First-principles data

PBEsol+SOC predicts that BaZn2As2 [P4/mmm] has a calculated Eg of 0.00 eV. Experiment gives BaZn2As2 (tetragonal ThCr2Si2-type (beta), I4/mmm) a band gap of 0.23 eV (ceramic, four-probe dc conductivity).

HISS gives BaScSiF [P4/nmm] a calculated Eg of 1.52 eV.